First-principles data

Calculations on GaBiO2Te (I4mm, no. 107) with DFT (LDA) yield a ρ_calc of 8.688 g/cm^3, a mean nearest-neighbour (NN) spacing of 2.321 angstrom, an a of 3.685 angstrom, a lattice constant c of 12.34 angstrom and a mean bond length between the Ga site and its 4 nearest neighbours of 2.035 angstrom.
Calculations on NiCrPd2O4 (P2/m, no. 10) with DFT-PBEsol yield a ρ_calc of 7.523 g/cm^3, a mean nearest-neighbour (NN) spacing of 1.948 angstrom, an a of 4.937 angstrom, a lattice parameter b of 2.892 angstrom, a lattice constant c of 6.205 angstrom and a β (conventional cell) of 105.1 degrees.
Calculations on B4N3As (Imm2, no. 44) with PBE+D3(BJ) yield a ρ_calc of 3.065 g/cm^3, a mean nearest-neighbour (NN) spacing of 1.530 angstrom, an a of 2.708 angstrom, a lattice parameter b of 13.24 angstrom, a lattice constant c of 4.840 angstrom and a mean bond length between the As site and its 3 nearest neighbours of 1.778 angstrom.
Calculations on Al3W (I4/mmm, no. 139) with DFT-PBEsol yield a ρ_calc of 7.373 g/cm^3, a mean nearest-neighbour (NN) spacing of 2.695 angstrom, an a of 3.812 angstrom, a lattice constant c of 8.209 angstrom and a mean bond length between the W site and its 12 nearest neighbours of 2.766 angstrom.
With DFT-PBEsol, we obtain for LiAsF6 (R-3, no. 148) a ρ_calc of 3.400 g/cm^3, a mean nearest-neighbour (NN) spacing of 1.793 angstrom, an a of 5.021 angstrom, a lattice constant c of 13.14 angstrom and a mean bond length between the As site and its 6 nearest neighbours of 1.759 angstrom. In experiments on it, a = 5.016, c = 13.028 Å (powder XRD).
With DFT (LDA), we obtain for Pd2GeSi (Cm) a ρ_calc of 8.768 g/cm^3, a mean nearest-neighbour (NN) spacing of 2.433 angstrom, an a of 12.14 angstrom, a lattice parameter b of 6.983 angstrom, a lattice constant c of 5.604 angstrom and a β (conventional cell) of 90.07 degrees.
With DFT (r2SCAN), we obtain for Co9S8 (Fm-3m, no. 225) (biaxially strained by -1% in the (001) plane) a ρ_calc of 5.770 g/cm^3, a mean nearest-neighbour (NN) spacing of 2.118 angstrom, a shortest S–X distance (X in the first shell) of 2.071 angstrom, a largest S–ligand distance in the first coordination shell of 2.350 angstrom and a lattice strain perpendicular to the (001) planes of 0.775 %. In experiments on unstrained Co9S8 (Fm-3m), the density is 5.321 g/cm³ (pycnometry).
Calculations on beta-cristobalite SiO2 (I-42d, no. 122) with DFT-PBE yield a ρ_calc of 2.127 g/cm^3, a mean nearest-neighbour (NN) spacing of 1.626 angstrom, an a of 5.042 angstrom, a lattice constant c of 7.383 angstrom and a mean bond length between the O site and its 2 nearest neighbours of 1.626 angstrom. Experimentally, SiO2 (I-42d) has a = 5.07, c = 7.17 Å (β-cristobalite). Experimentally, SiO2 (phase not stated) has a density of 2.6 g/cm³ (298 K).
Calculations on In2PdLi (Fm-3m, no. 225) with DFT-PBEsol yield a ρ_calc of 8.243 g/cm^3, a mean nearest-neighbour (NN) spacing of 2.821 angstrom, an a of 6.514 angstrom and a mean bond length between the Pd site and its 8 nearest neighbours of 2.821 angstrom.
Calculations on MoW2Nb (C2/m, no. 12) (C2/m ordering, 67% unlike pairs) with DFT-PBEsol yield a ρ_calc of 14.46 g/cm^3, a mean nearest-neighbour (NN) spacing of 2.739 angstrom, an a of 5.492 angstrom, a lattice parameter b of 8.967 angstrom, a lattice constant c of 5.510 angstrom and a β (conventional cell) of 109.6 degrees.
Calculations on NiAs-type PtBi (P63/mmc) with DFT (r2SCAN) yield a ρ_calc of 14.56 g/cm^3, a mean nearest-neighbour (NN) spacing of 2.828 angstrom, an a of 4.383 angstrom, a lattice constant c of 5.542 angstrom and a mean bond length between the Bi site and its 6 nearest neighbours of 2.885 angstrom. As measured, it has a = 4.315, c = 5.49 Å (NiAs type, powder, 298 K, X-ray diffraction).
Calculations on ZrNF (P4/nmm, no. 129) with DFT-PBEsol yield a ρ_calc of 5.794 g/cm^3 and a mean nearest-neighbour (NN) spacing of 2.216 angstrom.
With DFT-PBEsol, we obtain for Bi3Al2Ga (P3m1, no. 156) a ρ_calc of 6.509 g/cm^3, a mean nearest-neighbour (NN) spacing of 2.744 angstrom, an a of 4.489 angstrom, a lattice constant c of 10.97 angstrom and a mean bond length between the Bi site and its 4 nearest neighbours of 2.747 angstrom.
With DFT-PBEsol, we obtain for Mg2ZrTiO6 (P4mm) a ρ_calc of 3.589 g/cm^3, a mean nearest-neighbour (NN) spacing of 1.918 angstrom, an a of 5.362 angstrom, a lattice constant c of 4.566 angstrom and a mean bond length between the Mg site and its 12 nearest neighbours of 2.704 angstrom.
Calculations on zinc-blende BP (F-43m) with DFT-PBEsol yield a ρ_calc of 3.004 g/cm^3, a mean nearest-neighbour (NN) spacing of 1.957 angstrom, an a of 4.521 angstrom and a mean bond length between the P site and its 4 nearest neighbours of 1.957 angstrom. In the lab, BP (F-43m) shows a density of 2.97 g/cm³ (cubic, theoretical density) and a = 4.538 Å.
With DFT-PBE, we obtain for Ga3InO6 (R32, no. 155) a ρ_calc of 6.451 g/cm^3, a mean nearest-neighbour (NN) spacing of 1.979 angstrom, an a of 5.189 angstrom and a lattice constant c of 27.81 angstrom.
With DFT-PBEsol, we obtain for CoPtFe2 (Pmm2, no. 25) a ρ_calc of 12.48 g/cm^3, a mean nearest-neighbour (NN) spacing of 2.553 angstrom, an a of 3.637 angstrom, a lattice parameter b of 3.653 angstrom, a lattice constant c of 10.99 angstrom and a mean bond length between the Co site and its 12 nearest neighbours of 2.572 angstrom.
With DFT (r2SCAN), we obtain for ZnBe2H6 (C222, no. 21) a ρ_calc of 1.657 g/cm^3, a mean nearest-neighbour (NN) spacing of 1.443 angstrom, an a of 4.480 angstrom, a lattice parameter b of 8.079 angstrom, a lattice constant c of 4.954 angstrom and an average distance from the H site to the atoms in its nearest-neighbour shell of 1.421 angstrom.
Calculations on CeOTe (F-43m, no. 216) with DFT-PBEsol yield a ρ_calc of 6.474 g/cm^3, a mean nearest-neighbour (NN) spacing of 2.870 angstrom, an a of 6.627 angstrom and a mean bond length between the Te site and its 4 nearest neighbours of 2.870 angstrom.
With DFT-PBEsol, we obtain for Cu3Pt (Imm2) a ρ_calc of 12.86 g/cm^3, a mean nearest-neighbour (NN) spacing of 2.552 angstrom, an a of 2.712 angstrom, a lattice parameter b of 8.420 angstrom, a lattice constant c of 4.362 angstrom and a mean bond length between the Cu site and its 12 nearest neighbours of 2.604 angstrom.
Calculations on ReMo2NbS8 (P-6m2, no. 187) with PBE+D3(BJ) yield a ρ_calc of 5.732 g/cm^3, a mean nearest-neighbour (NN) spacing of 2.413 angstrom, an a of 3.203 angstrom, a lattice constant c of 23.73 angstrom and a mean bond length between the Nb site and its 6 nearest neighbours of 2.444 angstrom.
With DFT-PBE, we obtain for Sn2NbTl (P6_3mc, no. 186) a ρ_calc of 9.152 g/cm^3, a mean nearest-neighbour (NN) spacing of 3.081 angstrom, an a of 3.228 angstrom, a lattice constant c of 21.51 angstrom and an average distance from the Sn site to the atoms in its nearest-neighbour shell of 3.152 angstrom.
Calculations on Cu3PS4 (Pmc2_1, no. 26) with DFT-PBEsol yield a ρ_calc of 4.154 g/cm^3, a mean nearest-neighbour (NN) spacing of 2.154 angstrom, an a of 7.196 angstrom, a lattice parameter b of 6.154 angstrom and a lattice constant c of 6.316 angstrom.
Calculations on Sn3NiAu2 (R-3c, no. 167) with DFT-PBEsol yield a ρ_calc of 10.93 g/cm^3, a mean nearest-neighbour (NN) spacing of 2.704 angstrom, an a of 7.245 angstrom, a lattice constant c of 16.22 angstrom and a mean bond length between the Ni site and its 8 nearest neighbours of 2.713 angstrom.
With PBE+D3(BJ), we obtain for TaAsCl (P6_3mc, no. 186) a ρ_calc of 8.246 g/cm^3 and a mean nearest-neighbour (NN) spacing of 2.583 angstrom.
Calculations on LiHgB2C2 (P-3m1) with DFT-PBE yield a ρ_calc of 6.469 g/cm^3, a mean nearest-neighbour (NN) spacing of 1.919 angstrom, an a of 2.770 angstrom, a lattice constant c of 9.779 angstrom and a mean bond length between the Hg site and its 18 nearest neighbours of 3.279 angstrom.
With DFT-PBE, we obtain for Al2Hf3Pb3C2 (P-4m2, no. 115) a ρ_calc of 9.140 g/cm^3, a mean nearest-neighbour (NN) spacing of 2.487 angstrom, an a of 4.265 angstrom, a lattice constant c of 12.34 angstrom and an average distance from the Pb site to the atoms in its nearest-neighbour shell of 3.133 angstrom.
With DFT-PBE, we obtain for Ru3CoSi8 (Cmmm, no. 65) a ρ_calc of 5.661 g/cm^3, a mean nearest-neighbour (NN) spacing of 2.378 angstrom, an a of 8.070 angstrom, a lattice parameter b of 12.35 angstrom, a lattice constant c of 3.456 angstrom and a mean bond length between the Ru site and its 8 nearest neighbours of 2.471 angstrom.
With DFT-PBE, we obtain for LiMg2Ge (Fm-3m) a ρ_calc of 2.781 g/cm^3, a mean nearest-neighbour (NN) spacing of 2.918 angstrom, an a of 6.740 angstrom and a mean bond length between the Mg site and its 8 nearest neighbours of 2.918 angstrom.
With DFT (r2SCAN), we obtain for In (Im-3m) a ρ_calc of 7.156 g/cm^3, a mean nearest-neighbour (NN) spacing of 3.259 angstrom, an a of 3.763 angstrom and a mean bond length between the In site and its 8 nearest neighbours of 3.259 angstrom. Measurements on In (tetragonal, I4/mmm) find a density of 7.286 g/cm³.
Calculations on SrBaAsI (R3m, no. 160) with DFT-PBEsol yield a ρ_calc of 4.707 g/cm^3, a mean nearest-neighbour (NN) spacing of 3.225 angstrom, an a of 4.668 angstrom, a lattice constant c of 23.94 angstrom and a mean bond length between the As site and its 6 nearest neighbours of 3.147 angstrom.
With DFT (r2SCAN), we obtain for HfSi2 (I4/mmm, no. 139) a ρ_calc of 8.163 g/cm^3, a mean nearest-neighbour (NN) spacing of 2.669 angstrom, an a of 3.253 angstrom, a lattice constant c of 9.023 angstrom and a min. NN distance for Hf of 2.841 angstrom. Measurements on HfSi2 (Cmcm) find a density of 8.02 g/cm³.